Simulation summary

## intermetallic Ir2RhAl3 [Cmmm]
OFR2 results
average volume per atom: 13.3 Å³ per atom

## barium magnesium aluminum arsenide (Ba2MgAl2As4) [C2/m]
LDA results
average volume per atom: 24.3 Å³ per atom

## intermetallic IrPdCuAl [F-43m], +1% uniaxial strain along [110]
PBEsol results
average volume per atom: 13.2 Å³ per atom

## Al3BN2P2 [P-4m2], +2.4% biaxial strain in the (001) plane
LDA results
average volume per atom: 12.8 Å³ per atom

## InCu [P63/mmc]
PET-MAD-S 1.6 (machine-learned potential) results
average volume per atom: 18.6 Å³ per atom

## ordered Mg0.75Cd0.25 [Fm-3m]
HSE06 results
average volume per atom: 22.0 Å³ per atom

## aluminum tin telluride (AlSnTe3) [P-31m], +1% biaxial strain in the (0001) plane
r2SCAN+rVV10 results
average volume per atom: 32.7 Å³ per atom

## GeO [P213]
LDA results
average volume per atom: 13.5 Å³ per atom

## Ba2Fe2OSe2F2 [I4/mmm]
PBEsol results
average volume per atom: 18.3 Å³ per atom
expt.: volume = 19.08 Å³/atom (293 K, diffraction)

## intermetallic VRh4 [I4/m]
PET-OMat-S (machine-learned potential) results
average volume per atom: 13.9 Å³ per atom

## sodium silver aluminum fluoride (NaAg2AlF6) [Fm-3m]
HSE06 results
average volume per atom: 12.8 Å³ per atom

## intermetallic TaMo7 [Cmmm]
HSE06 results
average volume per atom: 15.7 Å³ per atom